According to vdW-DF3-opt2, thenardite-type Cd2SiO4 has a heat of formation of -1.98 eV atom⁻¹.

At the optB88-vdW level, trigonal Cd2 Eu1 P2 (P-3m1) shows an atomic volume of 23.2 Å3/atom.

According to HSE06, Ba2B10O17 (P-1) (remark: it relaxed far from the starting structure) has a lattice parameter a of 6.743 Å, a b of 10.008 Å, a cell parameter along the c axis of 10.152 Å, a unit cell angle ∠(b, c) of 75.62 °, a lattice parameter β of 82.70 ° and a unit-cell parameter γ of 72.43 °.

According to rev-vdW-DF2, BaSn2S5 (Pccn) has a lattice parameter a of 6.713 Å, a b of 10.720 Å and a cell parameter along the c axis of 11.281 Å. In experiments on BaSn2S5 (Pccn), a = 6.674, b = 10.607, c = 11.394 Å (293 K, diffraction, on the paper's own axes).

At the r²SCAN-L level, orthorhombic K4 Nb2 S11 (Pca21) shows an atomic volume of 26.1 Å3/atom. In experiments on K4 Nb2 S11 (Pca21), the volume is 25.87 Å³/atom (293 K, diffraction).

At the rVV10 level, monoclinic Li2 O6 Te1 W1 (P21/c) shows a heat of formation of -2.04 eV atom⁻¹.

At the HSEsol level, L12 FePd3 shows a μ_spin(Fe) of 3.81 Bohr magnetons and a μ_spin(Pd) of 0.36 Bohr magnetons. In experiments on it, the ordered moment is 2.7 μB (Cu3Au type, for Fe) and the ordered moment is 0.51 μB (powder, for Pd, 300 K, neutron diffraction with magnetization).

According to r²SCAN+D4, orthorhombic Cs2 Hg1 Se2 (Pbam) has a lattice parameter a of 8.279 Å, a b of 10.390 Å and a cell parameter along the c axis of 4.770 Å. Experimentally, it has a = 8.185, b = 10.33, c = 4.711 Å (100 K, diffraction, on the paper's own axes).